Calculated properties

zircon-type PbThV2O8 in I-4m2 by HSE06 => theoretical smallest valence-to-conduction band separation at the same k-point 3.92 eV
CsBaIrH6 in P63mc by HSE06 => theoretical smallest valence-to-conduction band separation at the same k-point 4.58 eV
hafnium nitride iodide in P21/m by HSE06 => theoretical smallest valence-to-conduction band separation at the same k-point 3.29 eV
PbGa2O4 in Ama2 by HSE06 => theoretical smallest valence-to-conduction band separation at the same k-point 4.81 eV
paraelectric antimony sulfide iodide by HSE06 => theoretical smallest valence-to-conduction band separation at the same k-point 2.43 eV; vs measured: smallest direct gap 1.88 eV (paraelectric, along c, 298 K, E parallel to c, absorption edge)
HgV2TeO8 in P-4 by HSE06 => theoretical smallest valence-to-conduction band separation at the same k-point 3.87 eV
γ-cuprous bromide in F-43m by HSE06 => theoretical smallest valence-to-conduction band separation at the same k-point 2.16 eV, crystal density 5.06 g/cm3, decomposition energy (negative if stable) -114 meV per atom; vs measured: band gap 3.05 eV (zinc blende, 298 K), density 5.1 g/cm³
KAgCl2 in P4/mmm by HSE06 => theoretical smallest valence-to-conduction band separation at the same k-point 3.02 eV
beryllium molybdate in I-4 by HSE06 => theoretical smallest valence-to-conduction band separation at the same k-point 5.70 eV
As2SO6 in C2 by HSE06 => theoretical smallest valence-to-conduction band separation at the same k-point 5.61 eV
CsKI2F4 in C2/m by r2SCAN+rVV10 => theoretical smallest valence-to-conduction band separation at the same k-point 3.31 eV
Pr2ScRhO6 in Pmc21 by HSE06 (remark: 4f levels left out) => theoretical smallest valence-to-conduction band separation at the same k-point 2.30 eV
SnS2 in C2/m by HSE06+D3 => theoretical smallest valence-to-conduction band separation at the same k-point 1.68 eV, theoretical fundamental gap including spin–orbit effects 1.61 eV, crystal density 4.35 g/cm3, decomposition energy (negative if stable) 129 meV per atom; vs measured: SnS2 (CdI2 type, P-3m1): smallest direct gap 2.88 eV (single crystal, forbidden direct transitions, optical absorption); SnS2 (berndtite, P-3m1): density 4.5 g/cm³ (synthetic); SnS2 (hexagonal, P-3m1): band gap 2.3 eV
LuPaO4 in R-3m by r²SCAN => theoretical smallest valence-to-conduction band separation at the same k-point 3.53 eV
AlSeBr in Pca21 by HSE06 => theoretical smallest valence-to-conduction band separation at the same k-point 4.51 eV
β-lithium antimonide by HSE06 => theoretical smallest valence-to-conduction band separation at the same k-point 3.13 eV, crystal density 3.42 g/cm3, decomposition energy (negative if stable) -82 meV per atom; vs measured: density 3.34 g/cm³ (β, BiF3 type, X-ray density); Li3Sb (Fm-3m): smallest direct gap 3.1 eV (film, optical)